crystal & symmetry & case & theory & remark & result & observed \\
\hline
Co1 Cu3(110) surface & Fm-3m & 4.1 Å film & PBE & - & magnetic moment 0.43 μB per atom & - \\
Co3 Fe1 Ge1 Ni3 & P4mm & point defect Mn_Fe, 1 in 4 & PBEsol & - & density of states within about 0.4 eV of the Fermi level 1.070 states/eV per atom; spin polarisation near the Fermi level -20.50 %; net spin moment of the cell 28.21 μB; largest spin moment on one atom 2.532 μB & - \\
C14 ZrMn2(10-10) surface & P63/mmc & 12.6 Å film & PBEsol & - & density of states within about 0.2 eV of the Fermi level 1.289 states/eV per atom; spin polarisation near the Fermi level 16.05 %; largest spin moment on one atom 2.961 μB & - \\
O6 Si2 Sn1 & C2 & - & HSE06@PBE & - & calculated widest gap near the Fermi level 5.222 eV; calculated gap between filled and empty levels 5.222 eV & - \\
WC-type CrC(11-20) surface & - & 5.3 Å film & PW91 & doubtful & density of states within about 0.2 eV of the Fermi level 0.730 states/eV per atom & - \\
In2 O3 & R3m & point defect V_O× (site 3 of 3), 35-atom cell, O-rich & SCAN & doubtful: it includes the strain energy of another functional's geometry & formation energy 3.97 eV & - \\
half-Heusler HfNiSi(110) surface & - & 6.1 Å film & PET-OMat-S (machine-learned potential) & - & surface energy 2.21 J/m² & - \\
ordered In0.5Al0.5N(11-20) surface & R3m & 6.6 Å film & PET-MAD-S 1.6 (machine-learned potential) & - & surface energy 1.59 J/m² & - \\
sphalerite (ZnS) & - & (110) face, 7.7 Å film & HSE06@PBE & - & calculated band gap 3.52 eV & bulk ZnS (zincblende, F-43m): band gap 3.68 eV (300 K) \\
ordered Al0.25Ga0.75P & P-43m & point defect Ni_Ga, 1 in 12 & r2SCAN & - & lattice constant a 5.442 Å; mean distance from the doped site to its 4 nearest neighbours 2.267 Å; change in volume per atom -0.951 % & - \\
Co1 Cu1 Sn2 & P-3m1 & - & MACE-MPA-0 (machine-learned potential) & - & bulk modulus 95 GPa & - \\
O1 Rb1(100) surface & Immm & 12.5 Å film & PBE & - & electron affinity 1.04 eV & - \\
tetragonal ZrO2(100) surface & - & 7.2 Å film & PBE & doubtful: it includes the strain energy of another functional's geometry & surface energy 0.89 J/m² & ZrO2 (tetragonal, P42/nmc): mean surface energy 0.9 J/m² (nanostructure, surface enthalpy, nanocrystalline samples, area from XRD crystallite size, oxide melt solution calorimetry) \\
orthorhombic tridymite (SiO2) & C2221 & (110) face, 13.2 Å film & LDA & - & electron affinity 4.83 eV & SiO2 (amorphous): electron affinity 0.9 eV (300 K, approximate) \\
ordered CoSi0.25Ge0.75 & R3 & point defect Sb_Si, 1 in 4 & PW91 & doubtful: it includes the strain energy of another functional's geometry & substitution energy 1.84 eV & - \\
Na2 O4 Se1 & Fddd & - & r2SCAN & - & mean electronic relative permittivity 2.391; long-wavelength refractive index (mean over directions) 1.546 & refractive index 1.506 (powder, at 589 nm, least principal value, grain immersion) \\
S1 Se1 Sn1 & P2/m & nanosheet, 5 layers & PBE0 & - & electron affinity 4.85 eV & - \\
BaMg2Sb2 & P-3m1 & (10-11) surface, 11.2 Å film & LDA & - & calculated smallest direct gap 0.839 eV & - \\
SiGe & R-3m & Mg substituting for Ge, 1 in 14 & PBEsol & - & substitution energy 1.71 eV & - \\
Al3 Cu2(10-11) surface & P-3m1 & 8.8 Å film & r2SCAN & - & work function 4.26 eV & - \\
Mo1 S1 Se1 & P3m1 & - & r2SCAN+rVV10 & - & calculated widest gap near the Fermi level 0.409 eV; calculated gap between filled and empty levels 0.409 eV & Mo1 S1 Se1 (P3m1): band gap 1.96 eV (film, 1 layer, 13 K, scanning tunnelling spectroscopy) \\
WNbSi4 & I41/amd & (001) surface, 4.0 Å film & PBEsol & - & density of states within about 0.2 eV of the Fermi level 1.052 states/eV per atom & - \\
Mo1 W6(110) surface & C2/m & 4.3 Å film & revPBE & - & density of states within about 0.2 eV of the Fermi level 0.965 states/eV per atom & - \\
Al1 As1 In1 Sb1 & R3m & point defect V_Al×, 28-atom cell, from the pure elements & PBE & doubtful: it includes the strain energy of another functional's geometry & formation energy 0.69 eV & - \\